Simulation summary

Formula; Space group; System; Functional; Remark; Result; experiment
Cu6FeO4; P42/nmc, No. 137; -; PBE+U; -; "lattice constant a 7.219 Å; lattice constant c 5.227 Å"; -
CSi13; R3, No. 146; -; GFN1-xTB (tight binding); -; volume 20.0 Å³/atom; -
Co3Sn2S2; R-3m; +1% biaxial strain in the (0001) plane; TASK; -; largest spin moment on one atom 1.304 μB; unstrained Co3Sn2S2 (rhombohedral shandite, R-3m): ordered moment = 0.33 μB (single crystal, for Co, 10 K, SQUID hysteresis loop)
HfZr3O8; C2/c; -; DFT (PBE); -; mean electron effective mass 0.80 m_e; -
Bi2PbY; P4/mmm, No. 123; -; DFT (PBEsol); -; lowest optical phonon at the zone centre (negative if imaginary) 51.05 cm⁻¹; -
NbO6Pb2Ti; P4/mmm, No. 123; [110] axis strained uniaxially by -4.5%; MACE-MPA-0 (machine-learned potential); -; "energy relative to the unstrained cell 15.05 meV/atom; uniaxial stress, positive in tension -8.224 GPa"; -
K3NbO8; I-42m; +3.6% biaxial strain in the (100) plane; DFT (PBEsol); -; volume 15.7 Å³/atom; -
As2H2Ni2O10Pb; C2/m, No. 12; -; PET-OMat-S (machine-learned potential); not the ground state; volume 11.5 Å³/atom; -
Al2InO8ScSn2; Pm, No. 6; under 3 GPa pressure; DFT (PBE); doubtful; mean electron effective mass 0.70 m_e; -
NaTaO3; R-3; -; DFT-LDA; doubtful; hole mass (harmonic mean over directions) 2.323 m_e; -
wurtzite CdTe; P63mc; -0.5% uniaxial strain along [0001]; PBE+D3(BJ); -; volume 34.9 Å³/atom; unstrained CdTe (F-43m): volume = 34.01 Å³/atom (diffraction)
ThO2 (thorium oxide); Fm-3m, No. 225; -; DFT-LDA; -; volume 14.1 Å³/atom; volume = 14.63 Å³/atom (diffraction)
AlAs3Ga2; P3m1, No. 156; uniaxially strained by +2% along [11-20], zero transverse strain; DFT (PBEsol); -; "mean distance to the nearest neighbour 2.470 Å; shortest distance from Ga to its first shell of neighbours 2.470 Å; longest distance from Ga to its first shell of neighbours 2.490 Å"; -
As2BaCoPd; I-4m2, No. 119; -; MACE-MPA-0 (machine-learned potential); not the ground state; volume 21.8 Å³/atom; -
ilmenite-type magnesium metastannate; -; -; GW (G0W0 from PBEsol); -; calculated band gap 4.90 eV; MgSnO3 (phase not stated): optical gap = 3.38 eV (film, direct allowed, spray-deposited from 1:1 Mg:Sn solution, annealed at 500 C, Tauc plot)
Ga4S3Se; P3m1, No. 156; ε_biax = +3.6% in the (0001) plane, all other strains zero; PBE+D3(BJ); doubtful; energy relative to the unstrained cell 21.17 meV/atom; -